Computed values

* Sn(OH)Cl (space group C2/m): HSE06 theoretical energy gap 3.25 eV
* PbMo2O6 (space group P4/mmm), wavelength: 633, thickness: 10: PBEsol polarised reflectance contrast ΔR at 633 nm 41 points, redness minus yellowness (a* − b*) 29
* TiSnOF4 (space group P4): r2SCAN theoretical Kane parameter Ep for the transition across the lowest direct bandgap 0.05 eV
* Cu3MgS8 (space group C2/m): r2SCAN width of the transparency window above the lowest plasmon 0.00 eV, hyperbolic bandwidth 0.00 eV, CIELAB chroma 22, lightness index L* 39, red–green coordinate a* 2, color coordinate b* -21
* NaHf2S4 (space group P2/m): r2SCAN, from the optical spectrum intraband plasma energy ħω_p 3.19 eV
* scheelite ScVO4: r2SCAN, of the electrons alone, at long wavelengths refractive index (RI) 2.352, birefringence 0.166
* LiP5 (space group Amm2): r2SCAN volume 23.2 Å3/atom [experimental value: LiP5 (Pna21): volume = 18.74 Å³/atom (diffraction)]
* YBS3 (space group R32): r2SCAN+rVV10 net magnetic moment μ 0.00 Bohr magnetons per atom